First-principles data

| Formula | Space group | System | Theory | Theoretical band gap E_g [eV] | lab value |
|---|---|---|---|---|---|
| NaBaBO3 | C2/m | - | GW (G0W0 from r²SCAN) | 6.23 | - |
| SrAu6Ge (11-20) surface | R-3m, no. 166 | 10.3-Å-thick slab | DFT-PBEsol | 0.00 | - |
| La2Sc2Bi2P (100) surface | I4/mmm, no. 139 | 9.7-Å-thick slab | DFT-PBEsol | 0.00 | - |
| HfVO4 (010) surface | P2/c, no. 13 | 15.3-Å-thick slab | DFT-HSE06 | 2.13 | - |
| Sc2CoSi2 (010) surface | C2/m, no. 12 | 7.8-Å-thick slab | DFT-PBEsol | 0.00 | - |
| Be3HgSe4 | P-43m, no. 215 | - | DFT-HSE06 | 2.67 | - |
| NbC | P-6m2 | - | DFT-HSE06 | 0.00 | NbC (Fm-3m): band gap = 0 eV (a metal, no gap) |
| hcp Ru | P63/mmc | (10-11) surface, 10.2 Å film | DFT-HSE06 | 0.00 | bulk Ru (hexagonal, P63/mmc): band gap = 0 eV (a metal, no gap) |